{"formula": "Heusler LiAg2Sn", "xc": "r2SCAN", "mean atomic volume [Å³ per atom]": 18.1, "measured": "volume = 17.90 Å³/atom (293 K, diffraction)"}
{"formula": "Ti4Be5Si3", "sg": "P2", "xc": "r2SCAN", "mean atomic volume [Å³ per atom]": 11.7}
{"formula": "Sc2O2Te", "sg": "P21/m", "xc": "r2SCAN", "mean atomic volume [Å³ per atom]": 17.1}
{"formula": "Cs4VSe4 (cesium vanadium selenide)", "sg": "No. 137", "case": "temperature: 300", "xc": "r2SCAN", "4-phonon to total scattering rate ratio for heat-carrying modes (phonon BTE, r2SCAN, 300 K) [%]": 13.0, "MFP below which phonons contribute 50% of κ_lat at 300 K (r²SCAN, BTE) [nm]": 8.5}
{"formula": "RaCr2VO6", "sg": "Cmcm", "xc": "r²SCAN+U", "net magnetic moment μ [μB/atom]": 0.00}
{"formula": "NaNiGa2Al4 intermetallic", "sg": "No. 123", "xc": "r2SCAN", "mean atomic volume [Å³ per atom]": 17.6}
{"formula": "Ag4Au3Cd4 intermetallic", "sg": "No. 71", "xc": "r2SCAN", "bulk modulus B0 [GPa]": 102}
{"formula": "AgCuZnSiTe4", "sg": "Pc", "xc": "r2SCAN", "mean atomic volume [Å³ per atom]": 28.2}